Computed values

PBEsol gives AgCuAl (P3m1) a second-order elastic constant C13 of 78.61 GPa, a second-order elastic constant C33 of 217.0 GPa, a second-order elastic constant C44 of 36.34 GPa, a Voigt-Reuss-Hill Poisson ratio ν_VRH of 0.352, a v_L (polycrystal) of 4.778 km s⁻¹ and an isotropic aggregate V_S of 2.281 km s⁻¹. r2SCAN+D3(BJ)-ATM gives Cl substituting for O (site 1 of 2) in MgSb2O6 (P42/mnm) (1 in 24) a calculated width of the largest electronic gap close to E_F of 1.646 eV and a calculated ε(lowest unoccupied) − ε(highest occupied) of 0.000 eV. Experiment gives undoped MgSb2O6 (P42/mnm) an optical gap of 4.3 eV (powder, optical). PBEsol gives WRuO4 (Cmmm) (under -2% of biaxial strain in the (010) plane ({110} on the underlying tetragonal axes)) an average DOS within approximately ±0.4 eV of the Fermi level of 0.463 states/eV per atom. WC predicts that a (110)-oriented surface of rocksalt LaTe (13.6 Å film) (remark: doubtful: it includes the strain energy of another functional's geometry) has a surface formation energy of 0.79 J m⁻². r2SCAN gives Ga on the Ge site (next to 2 Ge and 2 Si) in monoclinic CGe4Si7 (Cm, monoclinic) (8.33% Ga) an a of 14.11 Å, a b of 3.720 Å, a lattice parameter c of 9.066 Å, an average nearest-neighbor distance at the 4-coordinate dopant site of 2.360 Å and a volume change per atom of -0.120 %. PBE+D3(BJ) predicts that P substituting for S (site 3 of 3) in ZrTiS3Se (P3m1) (1 in 12) has an a of 3.534 Å, a lattice parameter c of 11.31 Å, an average nearest-neighbor distance at the 3-coordinate dopant site of 2.430 Å and a volume change per atom of -1.092 %. MACE-MPA-0 (machine-learned potential) predicts that rhombohedral NaLiTaNbO6 (R3, rhombohedral) has a G_VRH of 56.43 GPa, a Young's modulus (Voigt–Reuss–Hill average) of 142.1 GPa, a second-order elastic constant C11 of 182.1 GPa, a second-order elastic constant C12 of 49.21 GPa, a second-order elastic constant C13 of 56.70 GPa and a second-order elastic constant C33 of 195.1 GPa. PBEsol gives Cu on the Fe site in tetragonal YFe2Si2 (I4/mmm, tetragonal) (1 in 10) an average DOS within approximately ±0.4 eV of the Fermi level of 0.766 states/eV per atom.